Computed values

formula & space group & case & theory & remark & result & experiment \\
\hline
Co3S4 & Fd-3m & - & HSE06+D3 & - & local spin moment on Co 2.39 μ_B & - \\
orthorhombic CsLu7Se11 & Cmce & - & SCAN & - & cell length a 15.876 Å; b-axis lattice constant 13.834 Å; c-axis length 19.488 Å & a = 15.849, b = 13.858, c = 19.509 Å (293 K, diffraction, on the paper's own axes) \\
A15 trichromium silicide & - & - & vdW-DF3-opt2 & - & orientation-averaged shear modulus G 158 GPa; aggregate Young's modulus 392 GPa; isotropic transverse contraction ratio 0.245; single-crystal elastic constant C11 497 GPa; single-crystal elastic constant C12 136 GPa; single-crystal elastic constant C13 136 GPa & shear modulus = 137 GPa, Young's modulus = 342 GPa (single crystal, Voigt-Reuss mean of ultrasonic elastic constants), Poisson's ratio = 0.286, C11 = 416 GPa, C12 = 98.7 GPa \\
orthorhombic SrHfO3 (strontium hafnium oxide) & Pnma & - & revTPSS & - & computed Eg (direct) 4.29 eV & SrHfO3 (Pnma): band gap = 6.1 eV (film, spectroscopic ellipsometry) \\
PbFCl-type strontium chloride fluoride & - & - & r2SCANh & - & computed band gap 7.30 eV & - \\
RbC8 & Fddd & - & BEEF-vdW & - & volume per atom 13.9 Å^3/atom & - \\
tetragonal tungsten monoboride & - & - & B3LYP & - & ΔEf -0.23 eV atom⁻¹ & formation enthalpy = -63 kJ/mol (α, tetragonal Bg α-MoB-type, 298 K) \\
hexagonal Mo5Ge3 & P63/mcm & - & optB88-vdW & - & ΔEf 0.03 eV atom⁻¹ & - \\
Be4Si2O7(OH)2 & Cmc21 & - & HSEsol & - & computed band gap 7.77 eV & - \\
rock-salt lanthanum monotelluride & Fm-3m & - & r2SCAN+rVV10, at 300 K with vibrations & - & volume per atom 34.1 Å^3/atom & volume = 33.11 Å³/atom (diffraction) \\
orthorhombic Ag2WO4 (disilver tungstate) & Pnn2 & - & GGA-PBEsol & - & volume per atom 13.2 Å^3/atom & - \\
tetragonal BaFeSi4O10 & P4/ncc & - & HSE06+D3 & D3 may have made this false & ΔEf -2.87 eV atom⁻¹ & - \\
orthorhombic BaEr2CuO5 (Er-211) & Pnma & - & GGA-PBE & - & cell length a 12.148 Å; b-axis lattice constant 5.658 Å; c-axis length 7.173 Å & a = 12.12, b = 5.613, c = 7.093 Å (diffraction, on the paper's own axes) \\
Heusler LiPd2Ge & - & - & PBE0 & - & ΘD 351 K & Debye temperature = 244 K (from the heat capacity's T³ term, on a polycrystal) \\
orthorhombic CrCl2 (chromium dichloride) & Pnnm & - & revPBE & it relaxed far from the starting structure & computed band gap 1.73 eV & - \\
orthorhombic Pd3Si & Pnma & - & rev-vdW-DF2 & - & cell length a 5.784 Å; b-axis lattice constant 7.592 Å; c-axis length 5.312 Å & a = 5.735, b = 7.555, c = 5.26 Å (diffraction, on the paper's own axes) \\
monoclinic KInSe2 & C2/c & - & PBE+D3 & it relaxed far from the starting structure & ΔEf -0.90 eV atom⁻¹ & - \\
B2 nickel monoaluminide & - & - & revPBE+D3 & - & orientation-averaged shear modulus G 89.2 GPa; aggregate Young's modulus 230 GPa; isotropic transverse contraction ratio 0.288; single-crystal elastic constant C11 238 GPa; single-crystal elastic constant C12 152 GPa; single-crystal elastic constant C13 152 GPa & shear modulus = 71.5 GPa (polycrystal, 295 K), Young's modulus = 190 GPa, Poisson's ratio = 0.313 (298 K), C11 = 212 GPa, C12 = 135.4 GPa (single crystal) \\
monoclinic ICl (iodine(I) chloride) & P21/c & - & GGA-PBEsol & - & volume per atom 35.8 Å^3/atom & volume = 35.72 Å³/atom (diffraction) \\
Nb2AlC MAX phase & - & - & revTPSS & - & ΔEf -0.59 eV atom⁻¹ & - \\
orthorhombic In4Se3 (tetraindium triselenide) & Pnnm & - & r²SCAN & - & ΔEf -0.57 eV atom⁻¹ & - \\
pyrite-type silicon diarsenide & - & - & GGA-PBEsol & - & ΔEf -0.01 eV atom⁻¹ & SiAs2 (Pbam): formation enthalpy = -11.1 kJ/mol (298 K, direct synthesis drop calorimetry) \\
orthorhombic CaSi2B2O8 & Pnma & - & revPBE+D3 & of the electrons alone, at long wavelengths & refractive index 1.68; birefringence magnitude 0.00719 & refractive index = 1.633 (danburite, at 589 nm), size of the birefringence = 0.006 (danburite, single crystal, at 589 nm, approximate, yellow natural gem) \\
monoclinic magnesium wolframate & - & - & HSE06, corrected for spin-orbit coupling & - & ΔEf -2.44 eV atom⁻¹ & formation enthalpy = -1517 kJ/mol (298 K, Kubaschewski's thermochemical tables) \\
monoclinic LaVO4 (lanthanum orthovanadate) & P21/c & - & HSE06+D3 & - & volume per atom 13.5 Å^3/atom & volume = 13.91 Å³/atom (diffraction) \\
ilmenite-type manganese metatitanate & - & - & HSEsol & - & highest zone-center phonon frequency with LO-TO splitting 776 1/cm & - \\
Mn4Nb2O9 & P-3c1 & - & B3LYP & - & local spin moment on Mn 4.21 μ_B & ordered moment = 5 μB (ordered corundum, for Mn) \\
cubic DyAs (dysprosium monoarsenide) & Fm-3m & - & vdW-DF-cx & - & ΔEf -1.60 eV atom⁻¹ & formation enthalpy = -78.1 kcal/mol (NaCl structure) \\
fcc copper & - & - & vdW-DF2 & - & orientation-averaged shear modulus G 32.5 GPa; aggregate Young's modulus 88.3 GPa; isotropic transverse contraction ratio 0.356; single-crystal elastic constant C11 126 GPa; single-crystal elastic constant C12 90.3 GPa; single-crystal elastic constant C13 90.3 GPa & shear modulus = 48 GPa (fcc), Young's modulus = 117 GPa (bulk material), Poisson's ratio = 0.33 (fcc, polycrystal), C11 = 168 GPa (single crystal, 300 K), C12 = 121 GPa (single crystal, 300 K) \\
rock-salt thulium monoarsenide & - & - & MS2 & 4f levels left out & computed band gap 0.00 eV & - \\
blythite (Mn5Si3O12) & - & - & revPBE & - & ΔEf -1.89 eV atom⁻¹ & - \\
orthorhombic In4Te3 (tetraindium tritelluride) & Pnnm & structure from r2SCAN with the rVV10 vdW correction & G0W0 from PBE & - & computed Eg (direct) 0.42 eV & band gap = 0.48 eV \\